Cs4CdSc2Cl12 in R-3m by HSE06 hybrid DFT -> formation energy from the elements -2.10 eV/atom
Ag₅Mg₃ in No. 12, at the lattice parameters of Ag₅Ga₃ by HSE06 hybrid DFT -> density of states N(E) averaged over approximately EF ± 0.2 eV 0.237 states/eV per atom
Fe₅Ni₄Si₃ in No. 44, Imm2 ordered phase, 67% dissimilar pairs by GGA-PBEsol -> cell length a 3.940 angstrom, length of lattice vector b 11.81 angstrom, c 5.570 angstrom, density ρ 7.665 g/cm^3, mean nearest-neighbour (NN) spacing 2.396 angstrom
MgNb₂ in No. 139 by HSE06 hybrid DFT -> density of states N(E) averaged over approximately EF ± 0.2 eV 0.996 states/eV per atom, Fermi velocity averaged over the Fermi surface 3.313 10⁵ m/s
Y5Ti3N8 in R-3m, +0.8% uniaxial strain along [1-100] by HISS -> cell volume per atom 12.2 Å3/atom
CuNa₅O₂Te in No. 123, +2.4% [100]/[001] shear strain by r2SCAN meta-GGA (remark: doubtful: the cell may not be fully relaxed) -> hole effective mass (harmonic mean over directions) 1.278 m0
Co₃Pd₅ in No. 123, (001)-plane biaxial strain: +3% by PBEsol+DMFT -> largest persistent d-electron local moment in the paramagnet 1.879 Bohr magnetons, maximum short-time (τ = 0) d-shell moment 1.995 Bohr magnetons
Ag₅Al₂Ca₂ in No. 123 by r2SCAN meta-GGA -> cell length a 4.608 angstrom, c 8.797 angstrom, density ρ 5.987 g/cm^3, mean nearest-neighbour (NN) spacing 2.759 angstrom
HfN₈Si₅ in No. 82, (001)-plane biaxial strain: +3% by GFN1-xTB (tight binding) -> strain-induced change in total energy 14.08 meV per atom, mean in-plane normal stress in the tension-positive convention 6.773 GPa
SeSn₂Te, two-dimensional (2D) nanosheet by HSE06 hybrid DFT -> calculated direct band gap 1.271 eV, hole effective mass (harmonic mean over directions) 0.193 m0
AgGa₂Pd in No. 123 by HSE06 hybrid DFT -> cell volume per atom 15.8 Å3/atom
zircon-type LuO₄V in No. 141, (001)-plane biaxial strain: +1.5% by HSE06 hybrid DFT -> cell length a 7.159 angstrom, c 6.175 angstrom, density ρ 6.084 g/cm^3, mean nearest-neighbour (NN) spacing 1.803 angstrom, shortest O–neighbor distance in the first coordination shell 1.701 angstrom, maximum distance from O to its first-shell neighbors 1.701 angstrom [lab value: LuO4V (zircon-type, I41/amd): density = 6.266 g/cm³ (single crystal, 296 K, X-ray density, single-crystal X-ray diffraction); unstrained LuO4V (I41/amd): a = 7.027, c = 6.231 Å (295 K, powder XRD)]
PrSeCl in P4/nmm, on the lattice of PrTeCl by HSE06 hybrid DFT -> magnetic moment 0.67 μ_B/atom
BaCdZn2 in R3m by vdW-DF-cx -> cell volume per atom 25.9 Å3/atom
CdSeTe₂Zn₂ in No. 156, +0.75% uniaxial strain parallel to [112̄0] by MACE-MPA-0 (machine-learned potential) -> strain-induced change in total energy 0.240 meV per atom, uniaxial stress (tension positive) 0.339 GPa
FNa₃O₄Se in No. 140 by GGA-PBEsol -> formation energy from the elements -1.61 eV/atom
NpSe in No. 221 by PBEsol+SOC -> density of states N(E) averaged over approximately EF ± 0.2 eV 2.290 states/eV per atom, highest spin moment of any atom 3.899 Bohr magnetons, largest magnitude of the atomic orbital moment μL 3.011 Bohr magnetons [lab value: NpSe (Fm-3m): ordered moment = 1.3 μB (for Np)]
B₆Nb₅ in No. 65 by DFT-LDA -> density of states N(E) averaged over approximately EF ± 0.4 eV 0.289 states/eV per atom
MoTe₄V in No. 164 by HSE06 hybrid DFT -> calculated band-gap energy 0.50 eV
AgCuGeHgSe₄ in No. 39 by r2SCAN meta-GGA -> density of states N(E) averaged over approximately EF ± 0.4 eV 0.271 states/eV per atom, energy relative to the ordered I4̄ structure 45.74 meV per atom
Cu₇Nb in No. 225 by OFR2 (remark: doubtful: a missing or small moment may come from starting with too little spin, or none) -> density of states N(E) averaged over approximately EF ± 0.2 eV 0.993 states/eV per atom, highest spin moment of any atom 0.000 Bohr magnetons
CdCs₄MgPb₂ in No. 12 by GGA-PBEsol -> elastic-constant Debye temperature TD 92.58 K
AsIn₃P₂ in No. 115, P4̄m2 ordered phase, 22% dissimilar pairs by HSE06 hybrid DFT -> density ρ 5.017 g/cm^3, mean nearest-neighbour (NN) spacing 2.579 angstrom, cell length a 4.219 angstrom, c 17.90 angstrom
chalcopyrite AlCuS₂, (001)-plane biaxial strain: +0.5% by HSE06 hybrid DFT -> relative change in the (001) interplanar spacing -0.676 %